Calculated properties

| crystal | space group | measured | theory | unit-cell edge length a [Å] | lattice parameter b [Å] | cell length c [Å] |
|---|---|---|---|---|---|---|
| TaIrSi | Pnma | a = 6.381, b = 3.787, c = 7.268 Å (diffraction, on the paper's own axes) | DFT-PBEsol | 6.369 | 3.781 | 7.261 |